Simulation summary

PBEsol gives ScTaNb2Mn2 (Imm2, #44) (biaxially strained by -2% in the (001) plane) a longest Nb bond length in the first coordination shell of 3.035 Å and an out-of-plane strain ε⊥ for the (001) orientation of 2.629 %.
r2SCAN gives SrZn2Sb2 (P-3m1, #164) (under uniaxial strain of -1.5% in the [11-20] direction) a computed electronic band gap of 0.00 eV. In experiments on unstrained SrZn2Sb2 (P-3m1), the band gap is 0.27 eV (polycrystal, thermal gap from the Seebeck maximum).
PBE predicts that V6Pd7Zn8Al8 (Fm-3m, #225) has a volume per atom of 15.3 A^3/atom.
LDA predicts that AgH4InO4 (P2/m, #10) (remark: doubtful: the gap is so narrow that the bands may be inverted) has a me* of 0.35 m0.
PBE gives ordered Sn0.125Si0.875C (Pm, #6) a formation energy from the elements of -0.08 eV/atom.
PET-MAD-S 1.6+D3(BJ) (machine-learned potential) gives ordered Ga0.75In0.25As (P3m1, #156) a formation energy from the elements of -0.39 eV/atom.
PBE predicts that Co6TaGeSi (P-6) (spins alternating (0001) planes) has a magnetic moment of 0.00 μB/atom.
PBE predicts that InGaMgO4 (R3m, #160) (remark: doubtful) has a harmonic mean of the directional hole effective masses of 2.901 m0.
LDA predicts that ordered TiSe0.5S0.5 (Pmm2, #25) (ε_biax = +3.6% in the (010) plane, all other strains zero) (remark: doubtful) has an average DOS within approximately ±0.2 eV of the Fermi level of 0.222 states/eV per atom.
WC gives Ge2STe (Cm) (at 2 GPa) a computed Eg^dir of 0.441 eV.
LDA predicts that Sn2Pt2S7Se (P3m1) (-1.5% biaxial strain in the (0001) plane) has a harmonic mean of the directional hole effective masses of 0.773 m0.
optB88-vdW gives MoSTe (R3m, #160) (ε_biax = -2.4% in the (0001) plane, all other strains zero) (remark: without LO-TO splitting) a highest phonon wavenumber at q = 0 (without LO–TO splitting) of 408 cm^-1.
optB88-vdW gives IrSi2 (Fm-3m, #225) (under uniaxial strain of -2.4% in the [001] direction) (remark: without LO-TO splitting) a highest phonon wavenumber at q = 0 (without LO–TO splitting) of 308 cm^-1.
PBE0@PBE predicts that ordered GeS0.25Se0.75 (Pmm2, #25) has a computed Eg^dir of 1.616 eV.
vdW-DF2 predicts that GaN (ε_biax = +1.5% in the (0001) plane, all other strains zero) (remark: without LO-TO splitting) has a highest phonon wavenumber at q = 0 (without LO–TO splitting) of 601 cm^-1. When unstrained GaN (P63mc) is measured, the highest zone-centre phonon is 692 cm⁻¹ (300 K, inelastic x-ray scattering).
PBE+U predicts that Mg9Eu4Sm7Ni4 (Cmmm, #65) has a formation energy from the elements of -0.14 eV/atom.